The (101) surface of Sc5IrPt4 in P4/mmm (12.8 Å film) was studied in BEEF-vdW, where its theoretical band gap E_g equals 0.00 eV.
Hf3ZrO8 in I-42m was studied in DFT (r2SCAN), where its theoretical band gap E_g equals 5.02 eV.
Within DFT (r2SCAN), a (001)-oriented surface of indium(III) phosphide (InP) in P42/mnm (14.6 Å thick) is found to have a theoretical band gap E_g of 1.10 eV. Experimentally, bulk InP (zinc-blende, F-43m) has a band gap of 1.29 eV.
Within DFT (r2SCAN), a (010)-oriented surface of La6P5S in C2/m (6.3 Å thick) is found to have a theoretical band gap E_g of 0.00 eV.
Within hybrid DFT (HSE06), SrPb2C3O9 in C2 is found to have a theoretical band gap E_g of 5.04 eV.
A (010)-oriented surface of MgCdSeTe in Cc (4.4 Å thick) was studied in hybrid DFT (HSE06), where its theoretical band gap E_g equals 3.33 eV.
A freestanding sheet of germanium(II) oxide (GeO) in Pca21 (1L nanosheet) was studied in HSEsol, where its theoretical band gap E_g equals 4.27 eV.
Within hybrid DFT (HSE06), MgCd3ZnS3Se2 in Cm is found to have a theoretical band gap E_g of 2.24 eV.
The (100) surface of Fr5Br4I in Immm (10.5 Å film) was studied in HSEsol, where its theoretical band gap E_g equals 4.14 eV.
A (010)-oriented surface of cobaltite (cobalt arsenic sulfide) (16.5 Å thick) was studied in HSEsol, where its theoretical band gap E_g equals 1.00 eV. In experiments on bulk CoAsS (cobaltite, Pca21), the band gap is 0.75 eV (298 K).
Rh8Co in I4/mmm was studied in hybrid DFT (HSE06) (remark: not the ground state), where its theoretical band gap E_g equals 0.00 eV.
CoCu2Al3 in P3m1 was studied in hybrid DFT (HSE06), where its theoretical band gap E_g equals 0.00 eV.
Within mBJ, magnesium carbodiimide (MgCN2) in I-42d is found to have a theoretical band gap E_g of 6.20 eV.
A (001)-oriented surface of KAuS3 in C2/c (6.9 Å thick) was studied in HISS, where its theoretical band gap E_g equals 3.44 eV.
Mg4Hg6Te5S3Se2 in C2 was studied in hybrid DFT (HSE06), where its theoretical band gap E_g equals 0.82 eV.
Within DFT (r2SCAN), a film, in (110) orientation, of MgPtIn (≈11 Å thick, In → Ga substitution at the outermost In sites) is found to have a theoretical band gap E_g of 0.00 eV.
Within HISS, a (11-20) film of GdB2 (about 8 Å thick, with Sc for the outermost Gd) is found to have a theoretical band gap E_g of 0.00 eV.
Within HSE12s, a (010)-oriented surface of Bi3AsSe3 in P21/m (10.5 Å thick) is found to have a theoretical band gap E_g of 0.42 eV.
Within hybrid DFT (HSE06), MnNi5Zn6 in Immm is found to have a theoretical band gap E_g of 0.00 eV.
Ta5W in Cmmm was studied in hybrid DFT (HSE06), where its theoretical band gap E_g equals 0.00 eV.
Sc8Te3Se in Amm2 was studied in r2SCAN+SOC, where its theoretical band gap E_g equals 0.00 eV.
Within WC, a (010)-oriented surface of bismuth orthotantalate (BiTaO4) in Cm (5.9 Å thick) is found to have a theoretical band gap E_g of 2.94 eV. Measurements on bulk BiTaO4 (P-1) find a band gap of 3.06 eV (powder, UV-vis diffuse reflectance).
A (11-20)-oriented surface of Hg3Zn2Te5 in R3m (9.0 Å thick) was studied in hybrid DFT (HSE06), where its theoretical band gap E_g equals 1.66 eV.
Within HSE06+D3, a sheet of WMoS2Se2 in P2/m (2 layers) is found to have a theoretical band gap E_g of 1.72 eV. As measured, WMoS2Se2 (alloy, P63/mmc) has an optical gap of 1.74 eV (nanostructure, UV-Vis absorbance).
Sc2Mn2CoAl in C2/m was studied in PBEsol+SOC, where its theoretical band gap E_g equals 0.00 eV.
Within DFT (r2SCAN), a (11-20) film of LaRhGe (about 8 Å thick (on the ordered crystal's own axes), with Si for the outermost Ge) is found to have a theoretical band gap E_g of 0.00 eV.
Within hybrid DFT (HSE06), a (010)-oriented surface of Ca2PtP in Amm2 (4.3 Å thick) is found to have a theoretical band gap E_g of 0.00 eV.
Within DFT (r2SCAN), YRhPdZn in F-43m is found to have a theoretical band gap E_g of 0.00 eV.
Nb2O5 in C2/m was studied in hybrid DFT (HSE06), where its theoretical band gap E_g equals 4.13 eV. In experiments on Nb2O5 (amorphous), the band gap is 3.4 eV.
A (110)-oriented surface of Ti4Ru5Sn in P4/mmm (6.5 Å thick) was studied in hybrid DFT (HSE06), where its theoretical band gap E_g equals 0.00 eV.
A (010)-oriented surface of ZrTaW2C4 in P21/m (6.2 Å thick) was studied in hybrid DFT (HSE06), where its theoretical band gap E_g equals 0.00 eV.
Within r2SCAN+SOC, a (001)-oriented surface of Au3CuIn in P21/c (4.2 Å thick) is found to have a theoretical band gap E_g of 0.00 eV.